| Crystal | Space group | Functional | Volume [Å³/atom] | experimental value |
|---|---|---|---|---|
| GaI2 | No. 5 | r2SCAN+rVV10 | 39.7 | GaI2 (R3c): volume 39.97 Å³/atom (diffraction) |
| AtCl3 | No. 36 | SCAN+rVV10 | 30.3 | - |
| Zr2TaS6 | No. 12 | r2SCAN+D3(BJ) | 21.5 | - |
| V2W6Sn | Immm | DFT (PBEsol) | 15.6 | - |
| Ga4AlP4Sb | Cm | SevenNet-l3i5 (machine-learned potential) | 22.4 | - |
| InGa2P3 | C2/m | PET-OMat-S (machine-learned potential) | 22.8 | - |
| Rh3Sn4 | No. 12 | DFT (r2SCAN) | 20.0 | - |
| Y3GeC | No. 221 | mBEEF | 22.2 | - |